Simulation summary

Na2YSbO4 (P2/m)
functional: r²SCAN
cell volume per atom: 14 Å³ per atom

VNiSi (Pnma), +2.4% uniaxial strain along [001]
functional: AM05
density of states within about 0.4 eV of the Fermi energy: 0.765 states/eV per atom

Pt₅AuP (P4/mmm, no. 123)
functional: AM05
E_f: -0.2 eV atom⁻¹

V₃Ru₂Fe₂ (C2/m, no. 12), magnetic configuration: parallel
functional: rVV10
total magnetic moment per atom: 0.4 μB/atom

AsCl₃ (R3̄, no. 148), under 3 GPa
functional: B1WC
calculated band-gap energy: 4.5 eV

V3PtN (Pm-3m)
functional: BEEF-vdW
E_f: -0.7 eV atom⁻¹

Ni₃CuO (Pm3̄m, no. 221)
functional: PET-OMat-S (machine-learned potential)
lowest zone-center optical phonon frequency (negative if imaginary): 96.09 cm-1

FeRhNi₄ (Amm2, no. 38)
functional: BEEF-vdW
remark: doubtful: it includes the strain energy of another functional's geometry
E_f: 0.0 eV atom⁻¹

ScSb3Se4Te2, sheet, +3% uniaxial strain in its plane, at right angles to a shortest lattice vector, other dimensions held
functional: HSE06
remark: doubtful
E_vac − E_CBM: 4.7 eV

Fe₈Co₃Pt₂Ni₃ (Amm2, no. 38)
functional: GGA-PBEsol
length of lattice vector a: 2.590 Å
length of lattice vector b: 5.129 Å
unit-cell parameter c: 27.79 Å
calculated density: 10.71 g cm⁻³
average distance from each atom to its closest neighbor: 2.489 Å
minimum first-shell distance around Co: 2.436 Å

Ba₂UP₂O₁₀ (C2/m, no. 12)
functional: LDA+U
remark: doubtful
me*: 7.28 m_e

Sc2Bi2Sb2Te9 (Cm)
functional: HSE06+D3(BJ)
calculated direct band gap: 1.166 eV

Cu₄I₃Cl (P4̄3m, no. 215), biaxially strained by -1.5% in the (001) plane
functional: r²SCAN
remark: doubtful
minimum first-shell distance around Cl: 2.386 Å
distance from Cl to its farthest first-shell neighbor: 2.386 Å

SrRhH₆ (R3̄m, no. 166)
functional: r²SCAN
density of states within about 0.2 eV of the Fermi energy: 0.743 states/eV per atom

Sr2MgSe3 (P-3m1), on the lattice of Sr2MgS3
functional: TASK
me*: 0.37 m_e

CaZn (Pm3̄m, no. 221)
functional: HSE06
calculated band-gap energy: 0.0 eV

CaTiCl6 (R-3m)
functional: WC
remark: doubtful: it relaxed to a cell whose proportions differ from the given one's by over 8%; without LO-TO splitting
top zone-centre optical mode: 371 cm-1

C18H18Br2N2O2 (P-1)
functional: evGW@r2SCAN
calculated band-gap energy: 6.3 eV

AgCuIn₂Se₄ (I4̄2m, no. 121)
functional: HSE06
calculated direct band gap: 0.624 eV
experiment: AgCuIn2Se4 (alloy, I-42d): band gap = 1.09 eV (film, 300 K, optical transmission)

SbSe (Imm2, no. 44), biaxially strained by -3% in the (010) plane
functional: r2SCAN+D3(BJ)
distance from Sb to its farthest first-shell neighbor: 2.988 Å
out-of-plane strain ε⊥ for the (010) orientation: 0.659 %

Au₂InSn (Pm, no. 6), Pm ordering, 100% unlike pairs
functional: LDA
remark: doubtful: it includes the strain energy of another functional's geometry
relative energy vs. R3m ordering: 13.11 meV/atom

Ir₄Fe (R3̄m, no. 166)
functional: GGA-PBEsol
spin polarization P close to the Fermi level: -4.33 %

CH₃Cl₃Sn (Pnma, no. 62), under 1 GPa
functional: vdW-DF-cx
remark: doubtful
mh* (harmonic average over directions): 1.394 m_e

YFeB (P4/nmm, no. 129)
functional: LDA
remark: doubtful
Hill-averaged shear modulus GH: 47.67 GPa
modulus of elasticity (Hill average): 116.2 GPa
C11: 157.8 GPa
C12: 33.50 GPa
C13: 43.91 GPa
C33: 83.03 GPa

Ni₃HgAlGa (Pmmm, no. 47), biaxially strained by +0.5% in the (001) plane
functional: MACE-MPA-0 (machine-learned potential)
cell volume per atom: 13 Å³ per atom

Li₃SbS₄ (I4/mmm, no. 139)
functional: r²SCAN
calculated density: 3.189 g cm⁻³
average distance from each atom to its closest neighbor: 2.521 Å
length of lattice vector a: 5.221 Å
unit-cell parameter c: 10.35 Å
average S-site bond length (first coordination sphere): 2.589 Å

MgHgPt₃Si (R3m, no. 160)
functional: LDA
density of states within about 0.2 eV of the Fermi energy: 0.193 states/eV per atom

La6Co2Pt (P-31m), on the lattice of La6Co2Ni
functional: r²SCAN
average distance from each atom to its closest neighbor: 2.762 Å
average Pt-site bond length (6 nearest neighbors): 2.905 Å

3R-CuAlO₂, +1% strain applied along the [0001] axis
functional: r²SCAN
total energy per atom referenced to zero strain: 1.632 meV/atom
axial stress under uniaxial loading (tensile positive): 5.523 GPa

Hf₃Pd₂Al₃ (P6̄2m, no. 189), -1% strain applied along the [11̄00] axis
functional: HSE12s
cell volume per atom: 18 Å³ per atom

Ba₂Pd₃ (R3̄m, no. 166), lattice fixed to that of Ba₂Au₃
functional: vdW-DF
calculated band-gap energy: 0.0 eV

Zn2SnMg2Se5 (I4mm)
functional: r2SCAN-L
remark: doubtful: it includes the strain energy of another functional's geometry
E_f: -0.8 eV atom⁻¹